Relaxed structures from a DFT study of Au on Ge's site in GeSe2 (I-42d)

They can include metastable forms and reference structures, such as a clean host or a free molecule. Learned potentials proposed many of the starting structures, and made any amorphous part.

A periodic cell (AuGe15Se32, charge -3), relaxed in HSE06:
48
Lattice="-11.5864 0 0 0 -11.5864 0 -5.7932 -5.7932 9.6418" pbc="T T T"
Ge -5.778 -11.557 0.047
Ge -5.798 -5.785 0.032
Ge -0.038 -5.804 0.005
Se -1.636 -1.526 1.119
Se -10.075 -10.084 1.189
Se -7.216 -7.269 1.21
Se -10.284 -4.32 1.224
Se -4.362 -4.306 1.191
Se -4.355 -10.148 1.316
Se -1.384 -7.254 1.258
Se -7.2 -1.424 1.273
Ge -11.399 -8.723 2.345
Ge -11.851 -2.833 2.294
Ge -5.794 -8.682 2.476
Ge -5.787 -2.889 2.458
Se -10.211 -13.052 3.41
Se -13.007 -10.078 3.521
Se -7.285 -4.305 3.606
Se -7.244 -10.041 3.734
Se -4.337 -7.255 3.661
Se -10.176 -7.18 3.709
Se -13.033 -4.362 3.708
Se -4.382 -13.121 3.767
Ge -8.838 -2.864 4.703
Ge -14.389 -8.685 4.792
Ge -8.707 -8.566 4.887
Ge -14.505 -3.006 4.92
Se -10.254 -4.355 5.837
Se -7.379 -13 5.893
Se -12.948 -7.197 5.889
Se -13.067 -13.054 6.046
Se -10.153 -10.09 6.024
Se -4.272 -10.132 5.981
Se -7.318 -7.183 6.21
Se -4.295 -4.401 6.25
Ge -14.497 -11.598 7.227
Ge -8.734 -11.57 7.186
Ge -8.77 -5.579 7.234
Ge -14.403 -5.948 7.307
Se -12.978 -15.972 8.423
Se -7.552 -15.687 8.443
Se -15.949 -13.013 8.43
Se -7.259 -10.181 8.388
Se -10.175 -7.128 8.396
Se -10.133 -12.996 8.464
Se -13.072 -10.174 8.479
Se -15.589 -7.409 8.578
Au -5.839 -5.808 8.892

A periodic cell (AuGe15Se32, charge -2, net moment 1 μB), relaxed in HSE06:
48
Lattice="-11.5864 0 0 0 -11.5864 0 -5.7932 -5.7932 9.6418" pbc="T T T"
Ge -5.767 -0.039 0.035
Au -11.566 -0.072 0.103
Se -10.003 -9.896 1.017
Se -1.614 -1.674 1.142
Se -7.209 -7.268 1.165
Se -1.396 -7.218 1.227
Se -4.364 -4.356 1.213
Se -4.357 -10.163 1.251
Se -10.224 -4.364 1.266
Se -7.188 -1.464 1.286
Ge -11.443 -8.684 2.312
Ge -5.787 -8.695 2.412
Ge -11.758 -2.926 2.396
Ge -5.778 -2.932 2.469
Se -10.188 -13.105 3.526
Se -12.971 -10.109 3.477
Se -4.305 -7.274 3.577
Se -7.256 -4.347 3.638
Se -4.334 -13.158 3.741
Se -7.246 -10.057 3.67
Se -10.165 -7.216 3.692
Se -12.999 -4.409 3.787
Ge -14.388 -8.708 4.729
Ge -8.762 -2.909 4.79
Ge -8.684 -8.607 4.869
Ge -14.49 -3.02 4.954
Se -4.259 -10.147 5.917
Se -13 -7.252 5.931
Se -7.303 -13.041 5.961
Se -10.109 -10.126 6.013
Se -10.147 -4.394 5.972
Se -13.059 -13.076 6.08
Se -7.267 -7.217 6.131
Se -4.304 -4.438 6.21
Ge -14.474 -11.562 7.21
Ge -8.68 -11.582 7.197
Ge -14.47 -5.996 7.34
Ge -8.657 -5.668 7.324
Se -12.995 -16.05 8.422
Se -15.925 -12.974 8.409
Se -7.217 -10.159 8.37
Se -10.117 -7.203 8.429
Se -10.098 -13.002 8.453
Se -13.038 -10.142 8.451
Se -7.392 -15.823 8.565
Se -15.673 -7.438 8.635
Ge -11.58 -11.584 9.63
Ge -5.803 -11.574 9.636

A periodic cell (AuGe15Se32, charge +4, net moment 1 μB), relaxed in HSE06 with forces of up to 0.13 eV/Å left:
48
Lattice="-11.5864 0 0 0 -11.5864 0 -5.7932 -5.7932 9.6418" pbc="T T T"
Ge -5.821 -11.573 0.085
Ge -11.598 -5.786 0.214
Ge -5.773 -5.784 0.244
Se -10.776 -10.87 1.035
Se -1.417 -7.393 1.246
Se -7.27 -1.452 1.248
Se -0.947 -0.852 1.167
Se -4.347 -10.188 1.273
Se -7.231 -7.295 1.349
Se -10.186 -4.254 1.319
Se -4.324 -4.269 1.344
Ge -11.697 -9.043 2.368
Ge -11.496 -2.596 2.433
Ge -5.721 -8.704 2.506
Ge -5.833 -2.861 2.502
Se -10.047 -7.704 3.396
Se -13.112 -3.926 3.518
Se -9.854 -12.949 3.631
Se -4.311 -7.118 3.574
Se -7.177 -4.464 3.616
Se -13.258 -10.257 3.686
Se -4.606 -12.905 3.824
Se -6.936 -10.21 3.873
Ge -14.296 -8.413 4.692
Ge -8.806 -3.17 4.682
Ge -2.967 -14.205 4.886
Ge -8.651 -8.942 4.864
Se -12.615 -7.105 5.663
Se -10.508 -4.425 5.663
Se -7.465 -7.112 5.944
Se -4.134 -4.515 5.861
Se -13.171 -12.739 6.122
Se -10.024 -10.469 6.055
Se -7.359 -13.803 6.517
Se -4.188 -9.309 6.514
Ge -14.079 -5.844 6.952
Ge -9.075 -5.706 6.982
Ge -8.701 -11.769 7.519
Ge -14.455 -11.338 7.54
Au -5.773 -5.686 7.85
Se -7.631 -15.579 8.095
Se -15.569 -7.49 8.072
Se -13.153 -15.996 8.545
Se -15.912 -12.87 8.527
Se -7.22 -10.249 8.502
Se -12.867 -10.025 8.65
Se -10.04 -7.132 8.556
Se -10.204 -13.112 8.692

A periodic cell (AuGe15Se32, charge -1, net moment 2 μB), relaxed in HSE06:
48
Lattice="-11.5864 0 0 0 -11.5864 0 -5.7932 -5.7932 9.6418" pbc="T T T"
Ge -5.784 -11.582 0.044
Ge -5.798 -5.796 0.018
Se -10.115 -10.131 1.167
Se -7.216 -7.262 1.217
Se -1.395 -7.251 1.207
Se -10.207 -4.335 1.2
Se -4.367 -4.348 1.219
Se -1.485 -1.442 1.153
Se -4.362 -10.16 1.29
Se -7.205 -1.444 1.264
Ge -11.693 -2.87 2.343
Ge -11.502 -8.712 2.359
Ge -5.785 -2.902 2.448
Ge -5.791 -8.692 2.453
Se -10.161 -13.057 3.502
Se -13.004 -10.108 3.552
Se -4.325 -7.264 3.628
Se -10.133 -7.242 3.625
Se -13.044 -4.34 3.628
Se -7.253 -4.318 3.631
Se -4.336 -13.102 3.688
Se -7.252 -10.073 3.693
Ge -14.411 -8.686 4.793
Ge -8.777 -2.897 4.766
Ge -8.698 -8.629 4.876
Ge -14.482 -2.959 4.883
Se -12.95 -7.219 5.913
Se -10.223 -4.374 5.89
Se -7.335 -13.05 5.978
Se -10.139 -10.11 6.043
Se -4.267 -10.137 5.986
Se -13.041 -13.069 6.052
Se -7.306 -7.172 6.105
Se -4.269 -4.421 6.129
Ge -14.474 -11.6 7.222
Ge -8.712 -11.582 7.214
Ge -8.76 -5.657 7.242
Ge -14.394 -5.913 7.275
Se -12.988 -15.972 8.434
Se -15.943 -13.016 8.409
Se -7.236 -10.167 8.39
Se -10.137 -7.175 8.447
Se -7.529 -15.761 8.516
Se -10.125 -13.006 8.466
Se -13.048 -10.171 8.458
Se -15.614 -7.361 8.592
Au -5.808 -5.779 9.247
Ge -5.801 -11.588 9.62

A periodic cell (AuGe15Se32, charge -1), relaxed in HSE06:
48
Lattice="-11.5864 0 0 0 -11.5864 0 -5.7932 -5.7932 9.6418" pbc="T T T"
Ge -5.794 -5.791 0.011
Ge -5.784 -11.579 0.082
Se -10.054 -9.857 0.875
Se -1.553 -1.699 0.903
Se -7.223 -7.237 1.215
Se -1.421 -7.199 1.196
Se -10.193 -4.393 1.199
Se -4.361 -4.359 1.22
Se -4.38 -10.138 1.319
Se -7.191 -1.441 1.311
Ge -11.505 -8.695 2.268
Ge -11.708 -2.915 2.277
Ge -5.817 -8.671 2.467
Ge -5.763 -2.913 2.461
Se -10.209 -13.083 3.469
Se -12.975 -10.11 3.495
Se -4.314 -7.251 3.609
Se -10.184 -7.25 3.624
Se -13.032 -4.359 3.637
Se -7.256 -4.328 3.615
Se -4.316 -13.117 3.705
Se -7.266 -10.051 3.72
Ge -14.381 -8.672 4.744
Ge -8.783 -2.903 4.737
Ge -8.728 -8.613 4.883
Ge -14.461 -2.976 4.896
Se -7.344 -13.06 5.941
Se -13.033 -13.057 6.044
Se -10.147 -10.12 6.037
Se -4.242 -10.092 5.951
Se -12.986 -7.23 5.987
Se -10.158 -4.352 5.984
Se -7.315 -7.166 6.114
Se -4.271 -4.426 6.146
Ge -14.459 -11.559 7.189
Ge -8.718 -11.607 7.188
Ge -14.43 -5.906 7.349
Ge -8.717 -5.672 7.339
Se -15.927 -12.984 8.343
Se -7.234 -10.188 8.335
Se -12.969 -15.975 8.444
Se -10.186 -7.18 8.437
Se -10.131 -13.015 8.458
Se -13.036 -10.153 8.455
Se -7.508 -15.811 8.699
Se -15.624 -7.351 8.73
Ge -5.799 -11.594 9.58
Au -5.786 -5.804 9.591

A periodic cell (AuGe15Se32, charge +1, net moment 2 μB), relaxed in HSE06:
48
Lattice="-11.5864 0 0 0 -11.5864 0 -5.7932 -5.7932 9.6418" pbc="T T T"
Ge -5.825 -11.566 0.08
Ge -11.571 -5.783 0.106
Ge -5.775 -5.799 0.152
Se -10.89 -10.969 1.079
Se -1.403 -7.38 1.167
Se -4.36 -10.14 1.259
Se -7.224 -7.274 1.309
Se -10.147 -4.272 1.253
Se -4.369 -4.302 1.319
Se -7.261 -1.413 1.288
Se -1.072 -0.958 1.322
Ge -11.726 -9.004 2.347
Ge -5.776 -8.716 2.506
Ge -5.81 -2.829 2.495
Ge -11.492 -2.717 2.45
Se -10.063 -7.643 3.302
Se -13.076 -4.122 3.448
Se -10.048 -12.951 3.718
Se -4.359 -12.945 3.66
Se -13.203 -10.234 3.7
Se -4.358 -7.219 3.674
Se -7.2 -4.281 3.727
Se -7.092 -10.213 3.785
Ge -14.465 -14.368 4.812
Ge -8.681 -8.832 4.83
Ge -14.376 -8.55 4.825
Ge -8.729 -14.495 4.888
Se -12.741 -7.106 5.702
Se -10.363 -4.346 5.813
Se -7.455 -7.101 5.93
Se -4.172 -4.393 5.974
Se -13.045 -12.944 6.064
Se -10.133 -10.155 6.13
Se -7.308 -13.094 6.178
Se -4.208 -9.829 6.293
Ge -14.191 -5.828 7.04
Ge -8.988 -5.725 7.131
Ge -8.705 -11.584 7.359
Ge -14.433 -11.526 7.35
Au -5.788 -5.92 8.132
Se -7.536 -15.821 8.207
Se -15.484 -7.459 8.191
Se -13.086 -15.954 8.516
Se -15.922 -12.961 8.484
Se -7.229 -10.151 8.543
Se -10.204 -7.206 8.498
Se -10.116 -13.011 8.586
Se -12.963 -10.144 8.556

A periodic cell (AuGe15Se32, charge +3), relaxed in HSE06:
48
Lattice="-11.5864 0 0 0 -11.5864 0 -5.7932 -5.7932 9.6418" pbc="T T T"
Ge -5.831 -11.593 0.042
Ge -11.59 -5.757 0.187
Ge -5.763 -5.79 0.206
Se -10.833 -11.027 0.948
Se -4.354 -10.174 1.195
Se -1.368 -7.424 1.195
Se -1.03 -0.968 1.224
Se -7.213 -7.291 1.335
Se -7.261 -1.397 1.282
Se -10.17 -4.296 1.367
Se -4.374 -4.262 1.353
Ge -11.659 -9.084 2.291
Ge -5.721 -8.727 2.471
Ge -5.843 -2.816 2.518
Ge -11.503 -2.676 2.482
Se -10.014 -7.741 3.329
Se -13.127 -4.016 3.501
Se -13.228 -10.271 3.629
Se -4.315 -7.153 3.56
Se -10.041 -12.89 3.727
Se -7.271 -4.3 3.678
Se -4.487 -12.91 3.765
Se -6.903 -10.223 3.885
Ge -14.269 -8.433 4.637
Ge -8.585 -8.911 4.849
Ge -8.786 -2.933 4.845
Ge -2.948 -14.287 4.873
Se -12.653 -7.068 5.618
Se -7.463 -6.954 5.847
Se -10.458 -4.315 5.766
Se -4.198 -4.436 5.952
Se -13.144 -12.815 6.104
Se -10.013 -10.259 6.13
Se -7.321 -13.393 6.381
Se -4.153 -9.419 6.442
Ge -14.146 -5.841 6.922
Ge -9.081 -5.667 7.068
Ge -8.664 -11.678 7.455
Ge -14.426 -11.426 7.502
Se -15.491 -7.643 8.047
Au -5.905 -6.113 7.96
Se -7.563 -15.87 8.264
Se -13.208 -16.034 8.538
Se -15.96 -12.88 8.482
Se -10.168 -7.206 8.458
Se -10.165 -13.041 8.628
Se -7.26 -10.169 8.602
Se -12.908 -10.07 8.641

A periodic cell (AuGe15Se32, net moment 3 μB), relaxed in HSE06:
48
Lattice="-11.5864 0 0 0 -11.5864 0 -5.7932 -5.7932 9.6418" pbc="T T T"
Ge -5.788 -11.584 0.03
Se -10.059 -10.033 1.189
Se -7.213 -7.266 1.204
Se -1.404 -7.272 1.192
Se -10.201 -4.333 1.192
Se -4.395 -4.339 1.199
Se -1.51 -1.506 1.177
Se -7.235 -1.429 1.232
Se -4.354 -10.173 1.268
Ge -11.508 -8.669 2.409
Ge -5.768 -8.673 2.434
Ge -11.681 -2.914 2.389
Ge -5.826 -2.909 2.422
Se -10.185 -13.054 3.529
Se -4.351 -13.107 3.643
Se -12.98 -10.122 3.565
Se -4.289 -7.258 3.607
Se -13.052 -4.381 3.643
Se -7.279 -4.322 3.625
Se -7.215 -10.058 3.687
Se -10.126 -7.203 3.654
Ge -14.419 -8.707 4.789
Ge -8.763 -2.878 4.778
Ge -8.675 -8.617 4.867
Ge -2.927 -2.972 4.85
Se -13.071 -13.092 6.025
Se -7.319 -13.035 5.987
Se -10.121 -10.097 6.022
Se -4.288 -10.144 5.976
Se -12.964 -7.256 5.951
Se -10.2 -4.333 5.958
Se -7.276 -7.166 6.103
Se -4.313 -4.429 6.098
Ge -14.488 -11.613 7.202
Ge -8.711 -11.568 7.213
Ge -14.4 -5.879 7.236
Ge -8.747 -5.684 7.24
Se -13.006 -15.969 8.432
Se -15.961 -13.018 8.4
Se -10.135 -13.005 8.433
Se -13.054 -10.185 8.423
Se -7.245 -10.158 8.413
Se -7.38 -15.816 8.482
Se -15.72 -7.325 8.51
Se -10.107 -7.184 8.467
Au -5.765 -5.777 9.517
Ge -11.6 -11.594 9.636
Ge -5.806 -11.588 9.622

A periodic cell (AuGe15Se32, net moment 1 μB), relaxed in HSE06:
48
Lattice="-11.5864 0 0 0 -11.5864 0 -5.7932 -5.7932 9.6418" pbc="T T T"
Ge -5.803 -5.798 0.011
Ge -5.785 -11.578 0.058
Se -10.084 -10 0.994
Se -1.508 -1.552 1.005
Se -7.219 -7.253 1.223
Se -1.424 -7.233 1.202
Se -10.183 -4.358 1.197
Se -4.377 -4.357 1.219
Se -4.37 -10.154 1.299
Se -7.201 -1.435 1.278
Ge -11.53 -8.699 2.325
Ge -11.674 -2.901 2.322
Ge -5.779 -2.901 2.446
Ge -5.797 -8.683 2.459
Se -10.191 -13.052 3.501
Se -12.977 -10.13 3.541
Se -10.141 -7.264 3.605
Se -4.308 -7.26 3.615
Se -13.05 -4.347 3.61
Se -7.252 -4.319 3.624
Se -4.312 -13.091 3.658
Se -7.252 -10.073 3.697
Ge -14.406 -8.693 4.773
Ge -8.77 -2.894 4.754
Ge -8.696 -8.637 4.878
Ge -14.481 -2.954 4.867
Se -10.195 -4.356 5.936
Se -13.049 -13.069 6.046
Se -7.334 -13.089 6.015
Se -10.132 -10.116 6.043
Se -4.266 -10.105 5.998
Se -12.977 -7.242 5.973
Se -7.297 -7.154 6.09
Se -4.282 -4.426 6.105
Ge -14.476 -11.593 7.214
Ge -8.71 -11.587 7.22
Ge -14.403 -5.873 7.291
Ge -8.753 -5.683 7.264
Se -12.971 -15.954 8.432
Se -15.956 -13.01 8.383
Se -13.047 -10.17 8.448
Se -7.225 -10.172 8.386
Se -10.135 -13.009 8.452
Se -10.139 -7.189 8.462
Se -7.551 -15.803 8.654
Se -15.605 -7.313 8.699
Au -5.802 -5.778 9.393
Ge -5.798 -11.592 9.616

A periodic cell (AuGe15Se32, charge +4, net moment 1 μB), relaxed in DD-RSH-CAM with forces of up to 0.12 eV/Å left:
48
Lattice="-11.5864 0 0 0 -11.5864 0 -5.7932 -5.7932 9.6418" pbc="T T T"
Ge -5.824 -11.564 0.082
Ge -11.601 -5.789 0.211
Ge -5.771 -5.781 0.261
Se -10.778 -10.867 1.05
Se -1.414 -7.391 1.24
Se -7.258 -1.497 1.219
Se -0.945 -0.843 1.174
Se -4.357 -10.187 1.277
Se -10.189 -4.255 1.308
Se -4.318 -4.262 1.346
Se -7.232 -7.293 1.353
Ge -11.699 -9.042 2.362
Ge -11.49 -2.59 2.416
Ge -5.726 -8.702 2.509
Ge -5.821 -2.871 2.523
Se -10.057 -7.712 3.395
Se -13.097 -3.905 3.514
Se -9.815 -12.954 3.597
Se -4.313 -7.13 3.584
Se -7.179 -4.46 3.631
Se -13.263 -10.249 3.676
Se -4.599 -12.911 3.833
Se -6.945 -10.209 3.87
Ge -14.289 -8.414 4.694
Ge -8.809 -3.171 4.69
Ge -2.952 -14.201 4.893
Ge -8.664 -8.943 4.861
Se -10.509 -4.437 5.649
Se -12.622 -7.097 5.662
Se -4.123 -4.487 5.862
Se -10.034 -10.476 6.049
Se -7.481 -7.145 5.958
Se -13.163 -12.734 6.13
Se -7.362 -13.806 6.525
Se -4.184 -9.307 6.514
Ge -14.09 -5.843 6.948
Ge -9.074 -5.706 6.976
Ge -8.709 -11.772 7.512
Ge -14.453 -11.332 7.535
Au -5.773 -5.68 7.851
Se -7.659 -15.575 8.105
Se -15.55 -7.501 8.08
Se -13.163 -16.004 8.544
Se -15.9 -12.862 8.533
Se -7.231 -10.256 8.502
Se -12.85 -10.029 8.644
Se -10.049 -7.123 8.553
Se -10.218 -13.095 8.693

A periodic cell (AuGe15Se32, charge +3), relaxed in DD-RSH-CAM:
48
Lattice="-11.5864 0 0 0 -11.5864 0 -5.7932 -5.7932 9.6418" pbc="T T T"
Ge -5.814 -11.584 0.071
Ge -11.585 -5.796 0.189
Ge -5.8 -5.789 0.206
Se -10.771 -10.874 1.111
Se -1.398 -7.385 1.236
Se -0.946 -0.847 1.224
Se -4.358 -10.176 1.257
Se -7.237 -7.31 1.319
Se -10.179 -4.251 1.276
Se -4.366 -4.274 1.316
Se -7.268 -1.417 1.254
Ge -11.701 -9.035 2.374
Ge -11.486 -2.627 2.422
Ge -5.728 -8.702 2.491
Ge -5.854 -2.847 2.479
Se -10.063 -7.7 3.396
Se -13.122 -3.952 3.452
Se -4.334 -7.117 3.569
Se -7.188 -4.443 3.608
Se -9.921 -12.989 3.706
Se -13.278 -10.229 3.681
Se -4.581 -12.928 3.795
Se -6.942 -10.196 3.866
Ge -14.317 -8.396 4.687
Ge -8.826 -3.191 4.701
Ge -2.948 -14.245 4.842
Ge -8.642 -8.912 4.852
Se -12.652 -7.072 5.643
Se -10.494 -4.489 5.667
Se -7.462 -7.156 5.95
Se -4.14 -4.429 5.915
Se -13.175 -12.749 6.075
Se -9.997 -10.446 6.055
Se -7.368 -13.828 6.523
Se -4.196 -9.303 6.505
Ge -14.118 -5.825 6.946
Ge -9.047 -5.741 6.992
Ge -8.703 -11.772 7.502
Ge -14.461 -11.367 7.491
Au -5.748 -5.698 7.966
Se -7.667 -15.589 8.108
Se -15.519 -7.517 8.088
Se -13.142 -16.007 8.533
Se -15.922 -12.886 8.491
Se -7.221 -10.258 8.493
Se -12.901 -10.057 8.619
Se -10.031 -7.15 8.568
Se -10.217 -13.097 8.669

A periodic cell (AuGe15Se32, charge +2, net moment 1 μB), relaxed in DD-RSH-CAM with forces of up to 0.11 eV/Å left:
48
Lattice="-11.5864 0 0 0 -11.5864 0 -5.7932 -5.7932 9.6418" pbc="T T T"
Ge -5.821 -11.604 0.045
Ge -5.762 -5.79 0.221
Ge -11.626 -5.744 0.174
Se -10.765 -10.839 1.097
Se -4.38 -10.137 1.184
Se -1.439 -7.38 1.169
Se -0.928 -0.833 1.192
Se -7.243 -7.266 1.334
Se -10.18 -4.264 1.315
Se -7.263 -1.411 1.275
Se -4.376 -4.272 1.382
Ge -11.726 -9.018 2.312
Ge -11.468 -2.603 2.437
Ge -5.778 -8.73 2.47
Ge -5.85 -2.818 2.533
Se -10.099 -7.672 3.328
Se -13.079 -3.968 3.453
Se -13.278 -10.244 3.623
Se -4.386 -7.167 3.595
Se -9.988 -12.907 3.731
Se -4.454 -12.902 3.732
Se -7.234 -4.302 3.729
Se -7.021 -10.24 3.797
Ge -14.303 -8.422 4.637
Ge -2.919 -14.288 4.842
Ge -8.707 -8.92 4.776
Ge -8.777 -2.945 4.886
Se -12.675 -7.012 5.543
Se -7.532 -7.149 5.818
Se -10.414 -4.333 5.846
Se -4.184 -4.395 5.941
Se -13.122 -12.815 6.092
Se -10.096 -10.293 6.089
Se -7.331 -13.349 6.378
Se -4.111 -9.441 6.457
Ge -14.168 -5.846 6.906
Ge -9.002 -5.744 7.055
Ge -8.69 -11.652 7.414
Ge -14.413 -11.438 7.493
Au -5.775 -6.328 7.951
Se -15.349 -7.723 8.058
Se -7.376 -16.012 8.172
Se -13.205 -16.064 8.53
Se -15.973 -12.865 8.482
Se -10.153 -7.213 8.48
Se -10.154 -13.018 8.639
Se -12.904 -10.082 8.643
Se -7.264 -10.15 8.553

A periodic cell (AuGe15Se32, charge +1), relaxed in DD-RSH-CAM:
48
Lattice="-11.5864 0 0 0 -11.5864 0 -5.7932 -5.7932 9.6418" pbc="T T T"
Se -4.359 -4.414 1.028
Se -7.269 -7.241 1.088
Se -10.22 -10.088 1.229
Se -4.383 -10.077 1.204
Se -1.51 -7.172 1.217
Se -10.388 -4.171 1.201
Se -7.13 -1.349 1.288
Se -2.042 -1.751 1.682
Ge -5.712 -2.945 2.238
Ge -5.888 -8.675 2.348
Ge -11.64 -8.617 2.392
Ge -11.821 -3.039 2.686
Se -3.765 -13.255 3.301
Se -7.475 -10.018 3.492
Se -10.253 -13.091 3.595
Se -13.06 -10.099 3.557
Se -4.447 -7.287 3.6
Se -10.205 -7.144 3.578
Se -7.063 -4.219 3.666
Se -12.897 -4.619 4.026
Ge -2.983 -8.743 4.749
Ge -8.667 -14.413 4.775
Ge -8.75 -8.53 4.822
Ge -14.335 -3.133 5.076
Se -7.266 -12.901 5.902
Se -4.414 -10.211 5.927
Se -13.076 -7.353 5.929
Se -10.154 -10.022 5.994
Se -7.238 -7.156 6.033
Se -10.017 -4.315 5.997
Se -13.082 -13.037 6.124
Se -4.345 -4.437 6.176
Ge -8.703 -11.479 7.143
Ge -14.586 -11.572 7.234
Ge -14.421 -5.96 7.268
Ge -8.615 -5.692 7.309
Se -10.109 -12.973 8.31
Se -13.051 -15.995 8.4
Se -13.095 -10.148 8.382
Se -7.257 -10.084 8.381
Se -10.155 -7.178 8.357
Se -16.001 -12.974 8.484
Se -7.467 -15.792 8.705
Se -15.631 -7.405 8.652
Au -5.59 -5.666 9.186
Ge -11.637 -11.623 9.51
Ge -11.533 -17.331 9.596
Ge -5.892 -11.535 9.632

A periodic cell (AuGe15Se32, charge -2, net moment 1 μB), relaxed in DD-RSH-CAM:
48
Lattice="-11.5864 0 0 0 -11.5864 0 -5.7932 -5.7932 9.6418" pbc="T T T"
Ge -5.78 -11.582 0.034
Se -9.998 -9.889 1.038
Se -1.606 -1.638 1.079
Se -7.206 -7.251 1.184
Se -1.381 -7.211 1.22
Se -10.227 -4.345 1.217
Se -4.372 -4.335 1.199
Se -4.376 -10.145 1.28
Se -7.189 -1.44 1.269
Ge -11.439 -8.679 2.315
Ge -11.762 -2.893 2.325
Ge -5.798 -8.675 2.442
Ge -5.778 -2.903 2.45
Se -10.199 -13.081 3.474
Se -12.97 -10.09 3.488
Se -4.311 -7.256 3.597
Se -7.259 -4.319 3.61
Se -4.344 -13.13 3.725
Se -7.241 -10.037 3.711
Se -10.173 -7.207 3.699
Se -13.006 -4.371 3.719
Ge -14.379 -8.682 4.736
Ge -8.784 -2.888 4.737
Ge -8.697 -8.591 4.882
Ge -14.478 -2.989 4.906
Se -7.344 -13.02 5.921
Se -4.239 -10.123 5.928
Se -12.981 -7.216 5.916
Se -10.169 -4.366 5.919
Se -13.059 -13.052 6.049
Se -10.116 -10.104 6.038
Se -7.303 -7.174 6.136
Se -4.272 -4.417 6.17
Ge -14.475 -11.565 7.207
Ge -8.697 -11.583 7.201
Ge -14.437 -5.953 7.319
Ge -8.699 -5.621 7.304
Se -12.995 -15.996 8.42
Se -15.917 -12.992 8.393
Se -7.222 -10.167 8.367
Se -10.142 -7.157 8.419
Se -7.459 -15.758 8.548
Se -10.107 -13.003 8.46
Se -13.041 -10.151 8.451
Se -15.642 -7.398 8.605
Ge -11.581 -11.579 9.636
Ge -5.793 -11.583 9.609
Au -5.78 -5.805 9.56

A periodic cell (AuGe15Se32, charge -3), relaxed in DD-RSH-CAM with forces of up to 0.11 eV/Å left:
48
Lattice="-11.5864 0 0 0 -11.5864 0 -5.7932 -5.7932 9.6418" pbc="T T T"
Ge -5.782 -11.561 0.045
Ge -5.797 -5.788 0.032
Ge -0.036 -5.8 0
Se -1.646 -1.542 1.132
Se -10.052 -10.056 1.198
Se -7.217 -7.272 1.203
Se -1.379 -7.257 1.241
Se -10.287 -4.316 1.219
Se -4.378 -4.299 1.192
Se -4.367 -10.15 1.316
Se -7.2 -1.427 1.268
Ge -11.401 -8.717 2.34
Ge -11.848 -2.835 2.299
Ge -5.798 -8.681 2.472
Ge -5.794 -2.886 2.462
Se -10.217 -13.057 3.42
Se -13.002 -10.074 3.515
Se -7.286 -4.305 3.606
Se -7.233 -10.034 3.748
Se -4.337 -7.258 3.65
Se -10.185 -7.191 3.722
Se -13.026 -4.357 3.718
Se -4.392 -13.13 3.784
Ge -8.836 -2.862 4.705
Ge -14.39 -8.688 4.781
Ge -8.708 -8.569 4.887
Ge -14.501 -3.003 4.919
Se -10.242 -4.353 5.839
Se -7.386 -12.991 5.889
Se -12.959 -7.201 5.884
Se -13.069 -13.054 6.048
Se -10.148 -10.086 6.03
Se -4.264 -10.139 5.963
Se -7.326 -7.177 6.189
Se -4.289 -4.407 6.224
Ge -14.496 -11.594 7.222
Ge -8.732 -11.569 7.189
Ge -8.766 -5.581 7.24
Ge -14.409 -5.951 7.301
Se -12.985 -15.981 8.422
Se -7.55 -15.692 8.439
Se -15.95 -13.002 8.423
Se -7.257 -10.181 8.385
Se -10.164 -7.129 8.41
Se -10.129 -12.994 8.467
Se -13.071 -10.181 8.482
Se -15.586 -7.411 8.563
Au -5.835 -5.807 8.947

A periodic cell (AuGe15Se32, charge -2, net moment 1 μB), relaxed in DD-RSH-CAM:
48
Lattice="-11.5864 0 0 0 -11.5864 0 -5.7932 -5.7932 9.6418" pbc="T T T"
Ge -5.768 -11.612 0.046
Au -11.565 -0.05 0.064
Se -9.996 -9.888 1.04
Se -1.609 -1.686 1.113
Se -7.204 -7.273 1.178
Se -1.378 -7.224 1.229
Se -10.228 -4.375 1.246
Se -4.367 -4.36 1.214
Se -4.361 -10.165 1.278
Se -7.181 -1.467 1.282
Ge -11.438 -8.684 2.33
Ge -5.79 -8.695 2.433
Ge -11.757 -2.929 2.369
Ge -5.774 -2.93 2.466
Se -10.198 -13.111 3.511
Se -12.966 -10.105 3.492
Se -4.3 -7.282 3.592
Se -7.259 -4.34 3.628
Se -4.333 -13.161 3.741
Se -7.241 -10.055 3.697
Se -10.167 -7.209 3.706
Se -13 -4.406 3.763
Ge -14.376 -8.702 4.746
Ge -8.775 -2.914 4.774
Ge -8.688 -8.606 4.877
Ge -14.482 -3.022 4.94
Se -7.323 -13.045 5.945
Se -4.249 -10.143 5.921
Se -12.988 -7.237 5.937
Se -10.1 -10.126 6.029
Se -10.155 -4.393 5.96
Se -13.057 -13.08 6.072
Se -7.284 -7.204 6.137
Se -4.291 -4.437 6.202
Ge -14.471 -11.572 7.205
Ge -8.684 -11.599 7.204
Ge -14.458 -5.986 7.341
Ge -8.671 -5.657 7.325
Se -12.994 -16.04 8.432
Se -15.925 -12.988 8.39
Se -7.224 -10.171 8.37
Se -10.13 -7.187 8.43
Se -10.104 -13.012 8.46
Se -13.042 -10.163 8.459
Se -7.422 -15.806 8.57
Se -15.658 -7.43 8.629
Ge -11.58 -11.593 9.639
Ge -5.798 -11.587 9.616
